crystal & space group & functional & result & measured \\
\hline
KLiCdS2 & P3m1 & DFT (PBEsol) & direction-averaged n(0) 2.152 & - \\
CsRbLi$_2$S$_2$ & P4mm, tetragonal & DFT (PBEsol) & direction-averaged n(0) 2.031; n$_e$ − n$_o$ -0.048 & - \\
CsYTe$_2$ & P$\bar{3}$m1, trigonal & DFT (PBEsol) & direction-averaged n(0) 2.613 & - \\
LaSi2NbO8 & I-4m2 & DFT (PBEsol) & direction-averaged n(0) 2.151; n$_e$ − n$_o$ 0.086 & - \\
Al$_3$N$_2$P & P31m, trigonal & DFT (PBEsol) & direction-averaged n(0) 2.571 & - \\
LiSiNO & R3m, rhombohedral & DFT (PBEsol) & direction-averaged n(0) 1.882; n$_e$ − n$_o$ -0.175 & - \\
YGe$_2$TaO$_8$ & I$\bar{4}$, tetragonal & DFT (PBEsol) & direction-averaged n(0) 2.228; n$_e$ − n$_o$ -0.089 & - \\
RbAlSe$_2$ & R$\bar{3}$m, rhombohedral & DFT (PBEsol) & direction-averaged n(0) 2.490 & - \\
Ba$_3$Hf$_2$TiO$_9$ & P$\bar{3}$m1, trigonal & DFT (PBEsol) & direction-averaged n(0) 2.299; n$_e$ − n$_o$ -0.005 & - \\
zinc germanium nitride & I$\bar{4}$2d, tetragonal & DFT (PBEsol) & direction-averaged n(0) 2.478 & ZnGeN2 (alloy, P63mc): refractive index = 2.35 (film, at 632.8 nm, rutile prism coupling) \\
NaMg$_2$AlSe$_4$ & I$\bar{4}$2m, tetragonal & DFT (PBEsol) & direction-averaged n(0) 2.182; n$_e$ − n$_o$ 0.021 & - \\
MgGa$_2$SiP$_4$ & I$\bar{4}$2m, tetragonal & DFT (r2SCAN) & direction-averaged n(0) 2.951 & - \\